Computed values

DFT-PBEsol run on Cu₂HgSiSeS₂Te [Cm, monoclinic] finished: elastic Debye temperature θ_D = 242.6 K
MACE-MPA-0 (machine-learned potential) run on Sr2ZrPdO6 [Fm-3m] finished: bulk elastic modulus = 138 GPa
DFT-r2SCAN run on Ga₂B₃N₅ [Cm, monoclinic], +1.5% biaxial (010) strain at constant perpendicular cell length finished: computed lowest direct bandgap = 3.836 eV
DFT-r2SCAN run on K2TaNbO6 [Cm], -1% uniaxial strain along [001] finished: conduction-band effective mass = 0.49 m_0
PBEsol+SOC run on TiCo₄Al₃ [I4/mmm, tetragonal] finished: net magnetization = 0.12 μB/atom
DFT (LDA) run on FePd₃B₄ [Pmm2, orthorhombic] finished: average volume per atom = 9.3 A^3/atom
DFT-PBEsol run on Rh3Ni7 [C2/m], -1% biaxial strain in the (100) plane finished: unit-cell edge length a = 13.01 Å, b lattice parameter = 3.542 Å, unit cell dimension c = 5.009 Å, density = 10.56 g cm⁻³, mean nearest-neighbour distance = 2.489 Å, smallest first-neighbour distance of rhodium = 2.468 Å
PBEsol+D3(BJ) run on AsOF [P2₁, monoclinic] finished: conduction-band effective mass = 1.11 m_0
DFT-PBEsol run on LuScSb [I4/mmm, tetragonal] finished: single-crystal elastic constant C33 = 157.5 GPa, single-crystal elastic constant C44 = 37.66 GPa, Poisson's ratio ν_H in the Hill approximation = 0.272, longitudinal sound velocity v_l (polycrystalline) = 4.075 km s⁻¹, transverse acoustic velocity v_T in polycrystalline form = 2.282 km s⁻¹, elastic Debye temperature θ_D = 263.0 K
HSE12s run on Hg2Cd2S3Te [Cm] finished: computed lowest direct bandgap = 0.487 eV
WC run on PtAuBi₂ [P3̄m1, trigonal] finished: electronic DOS in a window of about ±0.2 eV centered on the Fermi energy = 0.452 states/eV per atom, mean Fermi velocity ⟨v_F⟩ = 6.577 10⁵ m/s
DFT-PBEsol run on Ti₆NiAl [Pm3̄, cubic] finished: lowest ω_opt(Γ) (< 0 if imaginary) = 131.8 cm⁻¹
DFT-HSE06 run on In₂Al₃As₃Sb₂ [Imm2, orthorhombic], biaxially strained by +1.5% in the (001) plane finished: average volume per atom = 27.8 A^3/atom
MACE-MPA-0+D3(BJ) (machine-learned potential) run on NaCd₂AlTe₄ [I4̄2m, tetragonal] (remark: doubtful: it relaxed to a cell whose proportions differ from the given one's by over 8%) finished: Hill shear modulus = 6.19 GPa, Young's modulus E in the Hill approximation = 16.99 GPa, single-crystal elastic constant C11 = 55.23 GPa, single-crystal elastic constant C12 = 28.77 GPa, single-crystal elastic constant C13 = 28.14 GPa, single-crystal elastic constant C33 = 20.42 GPa
DFT-HSE06 run on CdGa₄Se₇ [C2/c, monoclinic] finished: computed VBM–CBM gap = 1.01 eV
DFT-r2SCAN run on MgSc₂Se₂S₂ [C2, monoclinic] finished: density = 2.868 g cm⁻³, mean nearest-neighbour distance = 2.486 Å, unit-cell edge length a = 12.89 Å, b lattice parameter = 5.768 Å, unit cell dimension c = 5.828 Å, angle β between the conventional lattice vectors a and c = 116.0 deg
DFT-PBEsol run on NaRhSe₂ [R3̄m, rhombohedral] finished: average volume per atom = 20.1 A^3/atom
DFT-PBEsol run on VZnCd2Al3 [C2/m] finished: density = 5.708 g cm⁻³, mean nearest-neighbour distance = 2.711 Å, unit-cell edge length a = 9.317 Å, b lattice parameter = 5.545 Å, unit cell dimension c = 5.684 Å, angle β between the conventional lattice vectors a and c = 123.3 deg
DFT-PBEsol run on Fe₂Al₃ [P3̄m1, trigonal] (remark: not the ground state) finished: electronic DOS in a window of about ±0.2 eV centered on the Fermi energy = 0.882 states/eV per atom, spin polarization around the Fermi energy = -53.58 %, Hill shear modulus = 58.33 GPa, Young's modulus E in the Hill approximation = 150.6 GPa, single-crystal elastic constant C11 = 202.1 GPa, single-crystal elastic constant C12 = 115.6 GPa
rMS-RPBEl run on UNi₂Al₃ [P6/mmm, hexagonal] (remark: not the ground state) finished: formation energy per atom = -0.35 eV atom⁻¹
DFT-PBEsol run on Mn₃AlTe₆ [Pm, monoclinic], at 4.5 GPa (remark: doubtful: the average over energy may be far from the value at the Fermi level itself, and can even change the other way) finished: electronic DOS in a window of about ±0.2 eV centered on the Fermi energy = 0.499 states/eV per atom
HSE06+D3(BJ) run on C₁₄H₈N₂ [P2₁, monoclinic], at 3 GPa (remark: doubtful: the cell isn't fully relaxed) finished: conduction-band effective mass = 1.94 m_0
rVV10 run on C8H8BrNO2 [P21], at 1 GPa (remark: without LO-TO splitting) finished: highest optical phonon frequency at Γ = 3496 cm⁻¹
DFT-HSE06 run on YCd₂Al₂ [I4/mmm, tetragonal] finished: average volume per atom = 21.8 A^3/atom
DFT-HSE06 run on zinc-blende ZnSe [F-43m], started as R3m (remark: doubtful: it includes the strain energy of another functional's geometry) finished: energy relative to the rock-salt phase = -329.7 meV per atom
DFT-PBEsol run on YSc₂SnC [P4/mmm, tetragonal] finished: electronic DOS in a window of about ±0.2 eV centered on the Fermi energy = 0.481 states/eV per atom, Hill shear modulus = 78.32 GPa, Young's modulus E in the Hill approximation = 186.6 GPa, single-crystal elastic constant C11 = 221.4 GPa, single-crystal elastic constant C12 = 52.47 GPa, single-crystal elastic constant C13 = 34.68 GPa
r²SCAN+D3(BJ) run on CH₃F₂NOS [P1̄, triclinic] (remark: doubtful) finished: hole conductivity effective mass (directional harmonic mean) = 6.496 m_0
rigid-ion Morse (force field) run on rutile SnO₂, biaxially strained by +1.5% in the (100) plane finished: E_strained − E_unstrained = 5.314 meV per atom, direction-averaged in-plane stress σ_ip (positive for tension) = 4.679 GPa
revTPSS run on NaLaTi₂O₆ [P4/mmm, tetragonal] (remark: doubtful: it includes the strain energy of another functional's geometry) finished: formation energy per atom = -3.07 eV atom⁻¹
PET-OMat-S (machine-learned potential) run on Ni₃Sn₄ [P3̄m1, trigonal] finished: formation energy per atom = -0.12 eV atom⁻¹ [experiment: Ni3Sn4 (C2/m): formation enthalpy = -177.3 kJ/mol]
DFT-r2SCAN run on ZrTi₃Co₂Ni₂Ge₄ [Pm, monoclinic] finished: smallest first-neighbour distance of germanium = 2.338 Å, longest Ge–X distance (X = first-shell neighbor) = 2.757 Å
DFT-PBEsol run on V2Si [I4/mmm] finished: computed VBM–CBM gap = 0.00 eV